Calculated properties

Formula & Space group & Case & Theory & Remark & Result & experimental value \\
\hline
GaAlN2 & P3m1 & +6.75% shear strain between [11-20] and [1-100] & PBE0@PBE & - & theoretical band gap 4.78 eV & - \\
orthorhombic Bi$_2$Al$_4$O$_9$ & Pbam & under biaxial strain of +2% in the (001) plane & DFT-PBE & - & theoretical smallest direct gap 2.867 eV & - \\
trigonal boron orthophosphate & P3$_2$21 & under an applied pressure of 15 GPa & r2SCAN+D3(BJ) & doubtful: it includes the strain energy of another functional's geometry & ΔH relative to P3121 -0.03 meV/atom & - \\
BiSb3Se4Te2 & Pm & +1.5% biaxial strain in the (001) plane & HSEsol & - & theoretical band gap 0.49 eV & - \\
cubic tantalum monophosphide & Fm$\bar{3}$m & - & PET-OMat-S (machine-learned potential) & - & formation energy from the elements -0.41 eV per atom & - \\
HfZrTi2Nb2N6 & P3m1 & +2.4% biaxial strain in the (0001) plane, other dimensions held & MACE-MPA-0 (machine-learned potential) & - & strain energy per atom 21.51 meV/atom; average in-plane stress (tensile positive) 12.51 GPa & - \\
ilmenite-type MnNiO3 & R-3 & - & DFT-PBE & not the ground state & magnetic moment per atom 1.00 μ_B/atom & saturation moment per atom = 0.14 μB (ilmenite, approximate, per formula unit) \\
η-Cu2In & P63/mmc & on the lattice of Ni2In & optB88-vdW & - & D(E) averaged from about 0.2 eV below to about 0.2 eV above E$_F$ 0.182 states/eV per atom & - \\
monoclinic ordered MoSe$_{1.25}$S$_{0.75}$ & Cm & [010] axis strained uniaxially by -0.5% & GFN1-xTB (tight binding) & - & theoretical band gap 1.07 eV & - \\
hexagonal Ta$_5$C$_6$ & P6$_3$/mcm & constrained to the Ta$_5$N$_6$ lattice & DFT-PBE & - & theoretical band gap 0.00 eV & - \\
Ge$_5$SnO$_6$ & - & 2D sheet & HSE06@PBE & doubtful & electron affinity χ 2.40 eV & - \\
tetragonal LiAlTi$_2$O$_6$ & P4/mmm & - & DFT-PBE & doubtful & harmonic average of the effective mass of holes over crystal directions 1.686 m_e & - \\
monoclinic BeCd$_2$ZnSe$_4$ & Pm & +1.5% biaxial strain parallel to (100), zero out-of-plane strain & PBE+D3 & - & harmonic average of the effective mass of holes over crystal directions 0.268 m_e & - \\
ErNi9In2 & No. 127 & - & DFT-PBE & - & formation energy from the elements -0.22 eV per atom & - \\
YMn3Fe4O12 & No. 71 & - & PBE+U & - & length of lattice vector a 7.510 Å; b-axis length 7.518 Å; c-axis length 7.531 Å & - \\
simple cubic elemental antimony & - & under an applied pressure of 3 GPa & WC & - & D(E) averaged from about 0.2 eV below to about 0.2 eV above E$_F$ 0.478 states/eV per atom; Fermi-surface average of v$_F$ 16.04 10⁵ m/s & - \\
trigonal Ta$_3$Re$_7$ & P3m1 & under an applied pressure of 2 GPa & SevenNet-0 (machine-learned potential) & - & V/N 16.0 A^3/atom & - \\
antiperovskite Ca3NBi & Pm-3m & - & GW (G₀W₀@PBE) & - & theoretical smallest direct gap 0.835 eV & - \\
NbSSe & - & 2D sheet, +1.5% equibiaxial in-plane strain & DFT-PBE & doubtful & work function φ 5.69 eV & - \\
hexagonal CaAgAs & P6$_3$/mmc & - & DFT-r2SCAN & - & formation energy from the elements -0.86 eV per atom & - \\
tetragonal ordered Zr$_{0.5}$Ti$_{0.5}$O$_2$ & P$\bar{4}$m2 & under an applied pressure of 8 GPa & GW (G₀W₀@PBE) & - & theoretical band gap 3.94 eV & Zr0.5Ti0.5O2 (alloy, Pbcn) at ambient pressure: band gap = 3.65 eV (diffuse reflectance at room temperature) \\
monoclinic Mg$_2$TiSiO$_6$ & Cm & - & MACE-MPA-0+D3(BJ) (machine-learned potential) & - & V/N 9.9 A^3/atom & - \\
monoclinic TiMo$_5$N$_6$ & C2/m & - & DFT-r2SCAN & - & D(E) averaged from about 0.4 eV below to about 0.4 eV above E$_F$ 0.381 states/eV per atom & - \\
Au3Ni & Pm-3m & on the lattice of Pt3Ni & EAM (force field) & - & longitudinal acoustic velocity (polycrystalline average) 4.207 km s⁻¹; shear sound speed (polycrystalline) 1.713 km s⁻¹; Debye temperature (elastic) 240.3 K & - \\
monoclinic MoSeTe & Pm & - & DFT (LDA) & doubtful: it includes the strain energy of another functional's geometry & formation energy from the elements -0.48 eV per atom & - \\
CoAgNi & P3m1 & - & MACE-MPA-0 (machine-learned potential) & - & V/N 13.4 A^3/atom & - \\
BaSrF4 & P4/nmm & +0.5% biaxial strain in the (001) plane & SevenNet-0 (machine-learned potential) & - & V/N 18.9 A^3/atom & - \\
hexagonal MoCrS$_4$ & P$\bar{6}$m2 & +2.4% biaxial strain parallel to (0001), zero out-of-plane strain & DFT (LDA) & without LO-TO splitting & maximum zone-center phonon frequency (no LO-TO splitting) 488 cm⁻¹ & - \\
hexagonal close-packed columbium & - & - & CHGNet 0.3.0 (machine-learned potential) & doubtful: it relaxed to a cell whose proportions differ from the given one's by over 8% & second-order elastic constant C$_{11}$ -53.57 GPa; second-order elastic constant C$_{12}$ 366.6 GPa; second-order elastic constant C$_{13}$ 128.0 GPa; second-order elastic constant C$_{33}$ 165.9 GPa; second-order elastic constant C$_{44}$ 3.54 GPa & - \\
monoclinic ordered Al$_{1.5}$Ga$_{0.5}$O$_3$ & Cm & under biaxial strain of +3% in the (010) plane & HSE06@PBE & - & theoretical smallest direct gap 5.286 eV & Al1.5Ga0.5O3 (alloy, R-3c): band gap = 7.88 eV (film, XPS energy-loss onset) \\
TiWN2 & P4/mmm & - & DFT-PBEsol & - & D(E) averaged from about 0.2 eV below to about 0.2 eV above E$_F$ 0.503 states/eV per atom & - \\
trigonal lanthanum scandium oxide & P3m1 & - & HSEsol & - & theoretical smallest direct gap 5.354 eV & LaScO3 (Pnma): band gap = 6.0 eV (onset of optical conductivity) \\